Computed values

Sc₂Zn (Cmcm, #63) by HSE06 -> atomic volume 20.9 Å³ per atom
γ-CuTi-type TiAg, +1.6% [110] uniaxial strain by SCAN -> atomic volume 17.0 Å³ per atom [experiment: unstrained TiAg (P4/mmm): volume = 17.17 Å³/atom (diffraction)]
Cs₂AlCl₅ (P4/mmm, #123) by PBEsol -> atomic volume 32.3 Å³ per atom
fct FePt by BEEF-vdW -> atomic volume 14.2 Å³ per atom [experiment: volume = 13.70 Å³/atom (diffraction)]
LiLa₂CuO₂S₂ (P4̄m2, #115), (100) biaxial strain, ε = +1.6% by r²SCAN+D4 -> atomic volume 17.3 Å³ per atom
YLiGa (P63/mmc), at 4 GPa by PET-OMat-S (machine-learned potential) -> atomic volume 19.5 Å³ per atom
Zr₄CN (Cmmm, #65), (010) biaxial strain, ε = +1% by TPSS -> atomic volume 16.8 Å³ per atom
ScCu₄In (F4̄3m, #216), +1.6% [001] uniaxial strain by OFR2 -> atomic volume 14.3 Å³ per atom
MgSm₃Y₂ (P4/mmm, #123) by PBEsol -> atomic volume 31.4 Å³ per atom
VAl (Cmmm, #65) by PBEsol -> atomic volume 13.8 Å³ per atom
NiAl₂ (P2₁/m, #11) by LDA -> atomic volume 12.7 Å³ per atom
Rh₄S₃OCl₄ (P3m1, #156) by rVV10 -> atomic volume 18.7 Å³ per atom